Computed values

Task: estimate the DFT (r2SCAN) result for CoRuAl (F-43m).
Answer: ρ 6.649 g/cc, average distance from each atom to its closest neighbor 2.475 Å, unit cell dimension a 5.716 Å and average distance from the Ru site to its 8 nearest neighbors 2.475 Å

Task: estimate the DFT-PBEsol result for ZrGe2SiO8 (C2) (C2 order with 50% unlike pairs).
Answer: ρ 3.199 g/cc, average distance from each atom to its closest neighbor 1.715 Å, unit cell dimension a 16.50 Å, unit cell dimension b 7.398 Å, unit-cell edge length c 7.418 Å and angle β between the conventional lattice vectors a and c 115.8 °

Q: What does r2SCAN+D3(BJ) give for MoHfS4 (P-6m2)?
A: The ρ is 5.602 g/cc, the average distance from each atom to its closest neighbor is 2.477 Å, the unit cell dimension a is 3.346 Å, the unit-cell edge length c is 12.31 Å and the average distance from the Hf site to its 6 nearest neighbors is 2.508 Å.

Q: What does DFT-PBE give for SrPbO3 (Pm-3m)?
A: The ρ is 7.211 g/cc, the average distance from each atom to its closest neighbor is 2.323 Å, the unit cell dimension a is 4.290 Å and the smallest separation between any lead atom and another atom is 2.145 Å.
As measured, SrPbO3 (perovskite, Pnma) has a density of 7.828 g/cm³ (from unit-cell volume).

Task: estimate the DFT-PBE result for Ga2PSb (P-4m2).
Answer: ρ 4.828 g/cc, average distance from each atom to its closest neighbor 2.516 Å, unit cell dimension a 4.147 Å, unit-cell edge length c 11.69 Å and average distance from the Sb site to its 4 nearest neighbors 2.630 Å

Q: What does DFT (r2SCAN) give for CdZnTe2 (Cm)?
A: The ρ is 5.651 g/cc, the average distance from each atom to its closest neighbor is 2.700 Å, the unit cell dimension a is 16.57 Å, the unit cell dimension b is 4.458 Å, the unit-cell edge length c is 7.767 Å and the angle β between the conventional lattice vectors a and c is 117.5 °.

Task: estimate the DFT (r2SCAN) result for HfMoN2 (P-6m2).
Answer: ρ 9.994 g/cc, average distance from each atom to its closest neighbor 2.087 Å, unit cell dimension a 3.615 Å, unit-cell edge length c 4.439 Å and average distance from the Hf site to its 4 nearest neighbors 2.120 Å

Task: estimate the PBE+D3(BJ) result for Ti2Se3Te (P-3m1).
Answer: ρ 5.914 g/cc, average distance from each atom to its closest neighbor 2.594 Å, unit cell dimension a 3.528 Å, unit-cell edge length c 23.98 Å and average distance from the Ti site to its 6 nearest neighbors 2.595 Å

Q: What does DFT-PBE give for BaO (P4/nmm)?
A: The ρ is 5.846 g/cc, the average distance from each atom to its closest neighbor is 2.583 Å, the unit cell dimension a is 4.706 Å, the unit-cell edge length c is 3.933 Å and the smallest separation between any barium atom and another atom is 2.583 Å.
In the lab, BaO (halite, Fm-3m) shows a density of 6.09 g/cm³ (calculated from molar volume).

Q: What does DFT-PBEsol give for Lu2Ru3Fe3Si4 (P2/m)?
A: The ρ is 8.981 g/cc, the average distance from each atom to its closest neighbor is 2.442 Å, the unit cell dimension a is 5.096 Å, the unit cell dimension b is 7.266 Å, the unit-cell edge length c is 5.242 Å and the angle β between the conventional lattice vectors a and c is 117.3 °.

Q: What does DFT-PBE give for ScTi6Sn6 (P6/mmm)?
A: The ρ is 6.425 g/cc, the average distance from each atom to its closest neighbor is 2.882 Å, the unit cell dimension a is 5.687 Å, the unit-cell edge length c is 9.636 Å and the average distance from the Ti site to its 10 nearest neighbors is 2.884 Å.

Q: What does DFT-PBE give for Ni2TaSi (P4mm)?
A: The ρ is 10.52 g/cc, the average distance from each atom to its closest neighbor is 2.462 Å, the unit cell dimension a is 2.900 Å, the unit-cell edge length c is 6.128 Å and the average distance from the Ta site to its 10 nearest neighbors is 2.740 Å.

Task: estimate the DFT-PBE result for BaZrO3 (P63/mmc).
Answer: ρ 5.264 g/cc, average distance from each atom to its closest neighbor 2.294 Å, unit cell dimension a 6.004 Å, unit-cell edge length c 5.589 Å and average distance from the O site to its 2 nearest neighbors 2.116 Å
Measurements on BaZrO3 (perovskite type, Pm-3m) find a density of 6.232 g/cm³ (X-ray cell volume).

Task: estimate the DFT-PBEsol result for B1 PbSe.
Answer: ρ 8.359 g/cc, average distance from each atom to its closest neighbor 3.052 Å, unit cell dimension a 6.104 Å and average distance from the Se site to its 6 nearest neighbors 3.052 Å
In experiments on it, the density is 8.269 g/cm³ (clausthalite, X-ray) and a = 6.097 Å (rock salt, 1.2 K, neutron powder diffraction).

Q: What does DFT-PBEsol give for GeSnSbCl (Amm2)?
A: The ρ is 5.901 g/cc, the average distance from each atom to its closest neighbor is 2.890 Å, the unit cell dimension a is 3.772 Å, the unit cell dimension b is 4.086 Å and the average distance from the Ge site to its 11 nearest neighbors is 3.247 Å.

Task: estimate the DFT-PBE result for H2PbFe2As2O10 (C2/m) (spins alternating (110) planes).
Answer: ρ 5.133 g/cc and average distance from each atom to its closest neighbor 1.626 Å
In the lab, H2PbFe2As2O10 (carminite, Cccm) shows a density of 5.22 g/cm³.